LDA gives ordered In₁.₅Al₀.₅O₃ (#146) a cell volume per atom of 11 Å3/atom.
PBE+D3(BJ) predicts that Cl2 Fe2 O5 Sr3 (#139) has a cell volume per atom of 15 Å3/atom. In experiments on it, the volume is 15.40 Å³/atom (diffraction).